{"formula": "SnGe2Br6", "sg": "C2/m", "xc": "r2SCAN+rVV10", "enthalpy of formation [eV atom⁻¹]": -0.83}
{"formula": "monoclinic Cd2Sn2AsSb3", "sg": "#5", "case": "uniaxial strain ε = +3% along [100]", "xc": "B3LYP+SOC", "remark": "doubtful: the k-mesh, or the interpolation on it, may be too coarse", "calculated direct band gap [eV]": 0.431}
{"formula": "CaIn3", "sg": "Fm-3m", "xc": "PET-OMAD-S (machine-learned potential)", "remark": "without LO-TO splitting", "highest optical phonon frequency at Γ [cm^-1]": 154}
{"formula": "hcp gold", "sg": "#194", "case": "uniaxial strain ε = -0.5% along [11-20]", "measured": "unstrained Au (P63/mmc): volume 17.77 Å³/atom (diffraction)", "xc": "SevenNet-0 (machine-learned potential)", "volume [A^3/atom]": 18.2}